Simulation summary

In experiments on ScPdSb (F-43m), the band gap is 0.23 eV.
Task: estimate the HSE12 result for half-Heusler ScPdSb.
Answer: calculated band gap E_g 0.6 eV

Q: What does HSE12+SOC give for orthorhombic C1 N2 Nb2 W1 [Amm2] (+3% shear strain between [010] and [001])?
A: The calculated band gap E_g is 0.0 eV.

Task: estimate the PBEsol result for triclinic Al1 As3 B1 Ga1 In1 N1 [P1].
Answer: calculated band gap E_g 0.4 eV

Task: estimate the MN15 result for InGaBP3 [P3m1] (-0.5% biaxial strain in the (0001) plane).
Answer: calculated band gap E_g 2.6 eV

Q: What does PBEsol+SOC give for CrSnO2 [P63/mmc] (+1.5% biaxial strain in the (11-20) plane)?
A: The calculated band gap E_g is 0.0 eV.

Task: estimate the WC result for hexagonal Br2 Ga1 I1 [P63/mmc] (-1.5% biaxial strain in the (11-20) plane).
Answer: calculated band gap E_g 0.8 eV

Q: What does evGW0@r²SCAN give for monoclinic Br3 Rh1 [C2/m]?
A: The calculated band gap E_g is 2.7 eV.

As measured, unstrained AgAlSe2 (I-42d) has a band gap of 2.55 eV.
Task: estimate the M06-SX result for AgAlSe2 [P-4m2] (+1.2% biaxial strain in the (001) plane).
Answer: calculated band gap E_g 2.0 eV

Q: What does LDA give for tetragonal As4 Cu1 Zr2 [P-4m2] (-1.5% biaxial strain in the (001) plane)?
A: The calculated band gap E_g is 0.0 eV.

Q: What does B3PW91 give for monoclinic Ge1 Mg1 O8 P2 [C2/m]?
A: The calculated band gap E_g is 5.7 eV.

Task: estimate the LDA result for tetragonal Ge2 Hf1 Ti3 [I4mm].
Answer: calculated band gap E_g 0.0 eV

Task: estimate the LDA result for BaCa2P2 [P-3m1].
Answer: calculated band gap E_g 1.3 eV